Computed values

CdI2-type SiS$_2$ in #164, uniaxially strained by +1.5% along [11$\bar{2}$0] by r²SCAN+D3(BJ) (remark: without LO-TO splitting) -> highest zone-center phonon 572 cm⁻¹; vs measured: unstrained SiS2 (bulk chain structure of edge-sharing tetrahedra, Ibam): highest zone-centre phonon 630 cm⁻¹ (Raman)
La$_2$Te$_3$ in #167 by MVS -> calculated smallest direct gap 2.357 eV; vs measured: La2Te3 (I-43d): band gap 1.4 eV
Au$_2$HgSiS$_3$Te in #8, +0.75% (001) biaxial strain by SCAN+rVV10 -> calculated smallest direct gap 0.212 eV
Y$_3$LuGa$_3$B in #8 by SG4 -> density of states within about 0.4 eV of the Fermi level 0.769 states/eV per atom
Mg$_2$AuIn in #123 by DFT-PBEsol -> lowest optical phonon at the zone centre (negative if imaginary) 59.74 cm⁻¹
SiGe in #44 by PBEsol on HSE06 bands + SOC (remark: doubtful) -> electron mobility at 300 K (mean over directions) 4815 cm²/(V s), hole mobility at 300 K (mean over directions) 1706 cm²/(V s)
NaBaAgVSe$_4$ in #82 by r²SCAN+rVV10 -> magnetic moment 0.13 μB per atom
ZnCdSSe in #8 by r²SCAN0 -> calculated band gap 3.07 eV; vs measured: Cd0.5Zn0.5S0.5Se0.5 (wurtzite, P63mc): band gap 2.43 eV (film, 300 K, optical transmission)